First-principles data

We ran HSE06 hybrid DFT on Cd4S3Se in P3m1 and found that its calculated E_gap is 1.82 eV. We ran DFT (PBE) on InScO3 in #167 and found that its calculated E_gap is 2.05 eV. When Sr2Ag2SiGe in #25 is calculated with DFT (PBEsol), the calculated E_gap is 0.00 eV. Experimentally, unstrained InGaO3 (β-Ga2O3 type, C2/m) has a band gap of 3.3 eV (approximate). When InGaO3 in #8 (uniaxial ε_[010] = +3%, ε⊥ = 0) is calculated with HSE06@PBE, the calculated E_gap is 2.61 eV. We ran r2SCAN meta-GGA on L12 Pd3Mn in Pm-3m and found that its calculated E_gap is 0.00 eV. We ran optB88-vdW on SnWO5 in #107 and found that its calculated E_gap is 1.62 eV. We ran HSE06 hybrid DFT on Hf3SiO8 in Immm (Immm order) and found that its calculated E_gap is 4.40 eV. When Fe3NiC4 in Cm is calculated with DFT (PBE), the calculated E_gap is 0.00 eV. When Al2NP in #115 (at the lattice parameters of Ga2NP) is calculated with DFT (PBE), the calculated E_gap is 1.06 eV. We ran DFT (PBE) on CdSnS2 in #187 and found that its calculated E_gap is 0.31 eV. When ZrAl2Sn in #25 is calculated with DFT (PBEsol), the calculated E_gap is 0.00 eV. Experimentally, C (Fd-3m) has a band gap of 5.48 eV (diamond, CVD). We ran DFT-LDA on C in Fd-3m and found that its calculated E_gap is 4.10 eV. We ran HSE06@PBE on PbGe2SiO8 in #5 (at the lattice parameters of SnGe2SiO8) and found that its calculated E_gap is 3.23 eV. We ran DFT (PBEsol) on InGa2N3 in #156 (biaxially strained by +2% in the (0001) plane) and found that its calculated E_gap is 0.37 eV. When CsTlBr3 in #221 (under uniaxial strain of -3% in the [110] direction) is calculated with PBE+D4, the calculated E_gap is 0.00 eV. We ran DFT-LDA on Ca6ZnCoTi2O12 in R32 and found that its calculated E_gap is 0.00 eV. We ran RPBE on Cd4SSe3 in Cm (+3% uniaxial strain along [010]) and found that its calculated E_gap is 0.76 eV. When CuAlCr4S8 in #216 (external pressure of 12 GPa) is calculated with DFT (PBE), the calculated E_gap is 0.00 eV. We ran PBEsol+D3 on ordered Ga0.75Al0.25P in #115 (at the lattice parameters of Ga3AlAs4) and found that its calculated E_gap is 1.20 eV. Experiment gives unstrained GaP0.5As0.5 (alloy, F-43m) a band gap of 2.0 eV (300 K). We ran GW (G0W0 from PBE) on ordered GaP0.5As0.5 in #8 (biaxially strained by -2% in the (100) plane) and found that its calculated E_gap is 1.58 eV. When LiHg5O3F5 in #160 (at the lattice parameters of LiCd5O3F5) is calculated with vdW-DF2, the calculated E_gap is 0.00 eV. When MgCd2SeTe2 in #8 (uniaxial ε_[010] = +3%, ε⊥ = 0) is calculated with HSE06@PBE, the calculated E_gap is 1.75 eV. When Ga2SeS in P-6m2 is calculated with PBE+D4, the calculated E_gap is 1.03 eV. We ran HSE06 hybrid DFT on CsCl-type IrGa in #221 (at the lattice parameters of IrAl) and found that its calculated E_gap is 0.00 eV.